First-principles data

With r²SCAN+D3(BJ)-ATM, we obtain for In2SnTeO8 (Cmmm, orthorhombic) a formation energy of -1.64 eV per atom.

Calculations on Sr3SnGe2F18 (Immm, orthorhombic) with r2SCAN meta-GGA yield a formation energy of -3.31 eV per atom.

With GGA-PBEsol, we obtain for Y2Zn6Ge3 (P-62m) a formation energy of -0.42 eV per atom.

Calculations on a sheet of Zr3S2Se4 (C2/m) (1 layer) with TM (remark: doubtful: it includes the strain energy of another functional's geometry) yield a formation energy of -1.44 eV per atom.

In experiments on NaHF2 (R-3m), the formation enthalpy is -920.5 kJ/mol (298.15 K, evaluated thermochemical table). Calculations on NaHF2 (sodium bifluoride) (Pnnm, orthorhombic) with GGA-PBEsol yield a formation energy of -2.28 eV per atom.

With SevenNet-0 (machine-learned potential), we obtain for IrCo7 (R-3m) a formation energy of 0.04 eV per atom.

Calculations on ZrTiPd (P4/mmm, tetragonal) with GGA-PBEsol yield a formation energy of -0.46 eV per atom.

Calculations on Cu3In (I4/mmm, tetragonal) with DFT-LDA (remark: doubtful: it includes the strain energy of another functional's geometry) yield a formation energy of 0.02 eV per atom.

With GGA-PBEsol, we obtain for Cu4Zn2Ge2SeS3Te4 (Cm, monoclinic) a formation energy of -0.24 eV per atom.

With DFT-LDA, we obtain for ordered Ta0.5Nb0.5W (F-43m, cubic) a formation energy of -0.08 eV per atom.

With SevenNet-l3i5+D3(BJ) (machine-learned potential), we obtain for BaPbI (R-3m) a formation energy of -1.23 eV per atom.

With MACE-MPA-0 (machine-learned potential), we obtain for PdAgS4 (P2/c, monoclinic) (remark: doubtful: it relaxed to a cell whose proportions differ from the given one's by over 8%) a formation energy of -0.11 eV per atom.

With GGA-PBEsol, we obtain for Mn3V9Si4 (Pm-3m, cubic) a formation energy of -0.31 eV per atom.

In the lab, MnS2 (hauserite, Pa-3) shows a formation enthalpy of -223.8 kJ/mol (298.15 K). With MACE-MPA-0 (machine-learned potential), we obtain for MnS2 (manganese disulfide) (P6_3mc, hexagonal) (remark: doubtful: it includes the strain energy of another functional's geometry) a formation energy of -0.55 eV per atom.

With HSE06 hybrid DFT, we obtain for AuAg4 (I4/mmm, tetragonal) (remark: doubtful: it includes the strain energy of another functional's geometry) a formation energy of -0.02 eV per atom.

With r2SCAN meta-GGA, we obtain for V4AuSiC2 (P-6m2, hexagonal) a formation energy of -0.53 eV per atom.

With GGA-PBEsol, we obtain for Ti6Co7 (R-3m, rhombohedral) a formation energy of -0.35 eV per atom.

Calculations on Ge2Sb3O10 (C2/m, monoclinic) with r2SCAN meta-GGA yield a formation energy of -1.45 eV per atom.

Calculations on Ba4H4Se4I3Br (Cm, monoclinic) with HSE06 hybrid DFT (remark: doubtful: it includes the strain energy of another functional's geometry) yield a formation energy of -1.41 eV per atom.

Calculations on ZnCdIn2Ga2Se4Te4 (C2, monoclinic) with GGA-PBEsol yield a formation energy of -0.44 eV per atom.

With r²SCAN+SOC, we obtain for Au2Cu4MgZn (C222, orthorhombic) (remark: doubtful: it includes the strain energy of another functional's geometry) a formation energy of -0.17 eV per atom.

Calculations on W4NbMoGe4Si8 (Amm2, orthorhombic) with WC (remark: doubtful: it includes the strain energy of another functional's geometry) yield a formation energy of -0.30 eV per atom.

Calculations on ScPtSn (P63mc) with MACE-MPA-0 (machine-learned potential) yield a formation energy of -1.00 eV per atom.

Calculations on Zr3Pt (Pm-3n, cubic) with GGA-PBEsol yield a formation energy of -0.59 eV per atom.